Gd2Mn3Cu9P7 (P-6): calculated and measured properties

Volume: calculated: r2SCAN 14.23 Å³/atom | lab: 14.43 Å³/atom (173 K, diffraction)